Computed values

Compound	Symmetry	System	measured	Functional	Remark	Result
SrAl2HfO6	P4/mmm	on the lattice of BaAl2HfO6	-	DFT-PBEsol	doubtful	hole effective mass m$_h$* harmonically averaged over directions 0.845 mₑ
brookite TiO2	Pbca	-	volume 10.72 Å³/atom (diffraction)	DFT (LDA)	-	atomic volume 10.4 A^3/atom
Al1 As2 Ga3 In4 P6	Pm	-0.8% (001) biaxial strain	-	DFT-PBE	-	atomic volume 24.0 A^3/atom
Bi1 Co2 Mn1 O6	Cmcm	-	-	PBE+U	-	heat of formation -1.42 eV atom⁻¹
S1 Sn1	-	sheet	-	HSE06@PBE	-	ionisation energy 4.95 eV
MgSiO3	Pbcn	-3% biaxial strain in the (010) plane	unstrained MgSiO3 (Pbcn): volume 10.76 Å³/atom (298 K, diffraction)	DFT (LDA)	-	atomic volume 10.2 A^3/atom
Br6 Os1 Tl2	Fm$\bar{3}$m	-	-	DFT (LDA)	-	DOS near E$_F$ (about ±0.2 eV) 0.649 states/eV per atom; DOS spin polarization near E$_F$ -36.47 %; max. atomic spin moment m$_s$ 1.163 Bohr magnetons
Cu2CN2	I4/mmm	-0.75% biaxial strain in the (100) plane	-	DFT (r2SCAN)	-	atomic volume 12.1 A^3/atom
Zn3SSe2	Immm	-	-	DFT-PBEsol	-	heat of formation -0.45 eV atom⁻¹
Ag1 Rb5 Te3	P$\bar{6}$2m	under 2 GPa	-	GLLB-SC	-	calculated band-gap energy 3.38 eV
PbHgSeTe	R3m	at 1.5 GPa	-	DFT-PBEsol	-	DOS near E$_F$ (about ±0.2 eV) 0.287 states/eV per atom; average electron speed at the Fermi level 6.243 10⁵ m/s
Cd1 Mn1 Te2	R3m	-	-	DFT (LDA)	not the ground state	heat of formation -0.12 eV atom⁻¹
Cr1 Li2 Se2	P$\bar{4}$m2	-	-	DFT (r2SCAN)	-	net magnetic moment μ 0.80 Bohr magnetons per atom
N2 Nb1 V1	P$\bar{6}$	under biaxial strain of +3% in the (0001) plane, other dimensions fixed	-	DFT-PBE	-	DOS near E$_F$ (about ±0.4 eV) 0.211 states/eV per atom
Cd1 In1 Ni2 Zr1	Cmmm	+0.5% uniaxial deformation along [001]	-	DFT-PBEsol	-	longest Cd–X distance (X = first-shell neighbor) 2.727 Å
Cd2 Co3 O5	I$\bar{4}$m2	-	-	DFT-PBEsol	-	theoretical density 6.266 g cm⁻³; mean distance to the closest neighbouring atom 1.997 Å; lattice constant a 3.309 Å; unit cell dimension c 23.31 Å; avg. NN distance at the Co site (4 neighbors) 1.922 Å
Nb1 O4 V1	I$\bar{4}$m2	-	-	DFT-PBEsol	-	atomic volume 12.0 A^3/atom
CuPt-ordered InGaSb2	R3m	+2.4% biaxial strain in the (0001) plane, other dimensions held	-	DFT-PBE	-	mean distance to the closest neighbouring atom 2.778 Å; shortest Sb–neighbor distance in the first coordination shell 2.717 Å; longest Sb–X distance (X = first-shell neighbor) 2.894 Å
Hg1 Se2 Zn1	P3m1	-	-	DFT-PBEsol	-	atomic volume 25.5 A^3/atom
Bi1 Sb1 Se3	R3m	-	-	PBE+D3(BJ)	-	lattice constant a 4.085 Å; unit cell dimension c 28.24 Å; theoretical density 6.928 g cm⁻³; mean distance to the closest neighbouring atom 2.865 Å
cubic TaN	-	-	-	DFT (LDA)	doubtful	DOS near E$_F$ (about ±0.2 eV) 0.361 states/eV per atom
Se1 Te1 Zn2	Pmn2$_1$	-	-	SevenNet-0 (machine-learned potential)	-	G$_{VRH}$ 16.26 GPa; polycrystalline Young's modulus (Hill) 43.80 GPa; ν$_H$ 0.347; isotropic aggregate V$_P$ 3.627 km/s; transverse sound velocity v$_t$ of the polycrystalline aggregate 1.755 km/s; θ$_D$ from the mean sound velocity 196.9 K
Bi1 Na1 S2	I4$_1$/amd	-	-	DFT (LDA)	-	atomic volume 22.2 A^3/atom
Ba2 O6 Sn1 Ti1	Fm$\bar{3}$m	+2% (001) biaxial strain	-	GW (G0W0@PBE)	-	calculated band-gap energy 3.96 eV